First-principles data

## AcMgGa2 (space group Pnma)
r2SCAN results
compression modulus: 58 GPa

## Cu4SnGe (space group Cmcm)
r2SCAN results
compression modulus: 119 GPa

## MnP-type PdSi (space group Pnma)
LDA results
compression modulus: 181 GPa

## Sc4GaS2 (space group Cmcm)
r2SCAN results
compression modulus: 91 GPa

## IrSbS (space group Pca21)
r2SCAN results
compression modulus: 153 GPa

## CsCl-type NiSi
r2SCAN results
compression modulus: 201 GPa
experiment: NiSi (Pnma): bulk modulus 165 GPa (powder, 300 K, synchrotron X-ray diffraction in a diamond anvil cell)

## TaV2C (space group C2221)
r2SCAN results
compression modulus: 238 GPa

## Ni3(BO3)2 (space group Pnnm)
r2SCAN results
compression modulus: 170 GPa